Calculated properties

Task: estimate the DFT (PBE) result for RuNbPb2O6 (space group No. 123).
Answer: density of states N(E) averaged over approximately EF ± 0.2 eV 0.281 states/eV per atom, spin polarisation of the electronic states near the Fermi level -50.25 % and highest spin moment of any atom 0.833 μ_B

Task: estimate the PET-MAD-S 1.6 (machine-learned potential) result for NbZrPbCaO6 (space group No. 99) (at 5 GPa).
Answer: volume per atom 13.3 A^3/atom

Task: estimate the HSE06 hybrid DFT result for diamond cubic Si (space group Fd-3m).
Answer: computed minimum direct energy gap 3.317 eV
Measurements on it find a smallest direct gap of 3.4 eV (300 K).

Task: estimate the DFT-LDA result for Mo2SSe2Te (space group No. 156) (under biaxial strain of +0.75% in the (0001) plane).
Answer: computed minimum direct energy gap 1.350 eV

Task: estimate the PET-OMat-S (machine-learned potential) result for BiSn (space group No. 221).
Answer: volume per atom 29.6 A^3/atom

Q: What does WC give for Fe2AlB2 (space group Cmmm)?
A: The computed bandgap energy is 0.00 eV.
Measurements on Fe2AlB2 (Cmmm) find a band gap of 0 eV (metallic, no gap).

Task: estimate the revPBE result for wurtzite ZnS (space group No. 186) (under biaxial strain of -1.2% in the (11-20) plane).
Answer: energy difference ΔE with respect to the unstrained lattice 2.752 meV per atom

Task: estimate the DFT (PBEsol) result for Ba3Al2ZrO8 (space group Cm) (on the lattice of Ba3Al2TiO8).
Answer: computed bandgap energy 3.01 eV

Task: estimate the DFT (PBEsol) result for PbTl4I6 (space group No. 55).
Answer: volume per atom 37.7 A^3/atom
Measurements on it find a volume of 39.36 Å³/atom (diffraction).

Q: What does WC give for ordered Sn0.75Si0.25 (space group No. 115) (+1.6% uniaxial strain parallel to [110])?
A: The volume per atom is 31.0 A^3/atom.

Q: What does PBE+rVV10L give for MnTe (space group No. 194) (under biaxial strain of +1.5% in the (11-20) plane)?
A: The average electron speed at the Fermi level is 3.445 10⁵ m/s and the highest spin moment of any atom is 3.768 μ_B.
Experimentally, MnTe (P63/mmc) has an ordered moment of 4.62 μB (for Mn, at 2 K, by neutron diffraction, on a single crystal).

Q: What does r2SCAN+D3(BJ) give for Al2B2N3P (space group No. 156)?
A: The density of states N(E) averaged over approximately EF ± 0.2 eV is 0.053 states/eV per atom.

Q: What does CHGNet 0.3.0 (machine-learned potential) give for δ-WN?
A: The elastic stiffness c44 is 69.79 GPa, the Poisson's ratio (Hill) is 0.401, the speed of sound (longitudinal, polycrystalline) is 5.254 km s⁻¹, the transverse elastic wave velocity in the polycrystal is 2.138 km s⁻¹ and the θD^el is 330.1 K.

Q: What does PET-OMat-S (machine-learned potential) give for InAlAsSb (space group Pmm2)?
A: The heat of formation is -0.21 eV/atom.

Task: estimate the DFT (PBEsol) result for Sr2Li2CTe (space group No. 31) (+0.8% uniaxial strain parallel to [100]).
Answer: computed bandgap energy 0.63 eV

Task: estimate the MACE-MPA-0 (machine-learned potential) result for Zn2MgO3 (space group No. 8) (under biaxial strain of +3.6% in the (100) plane).
Answer: volume per atom 12.7 A^3/atom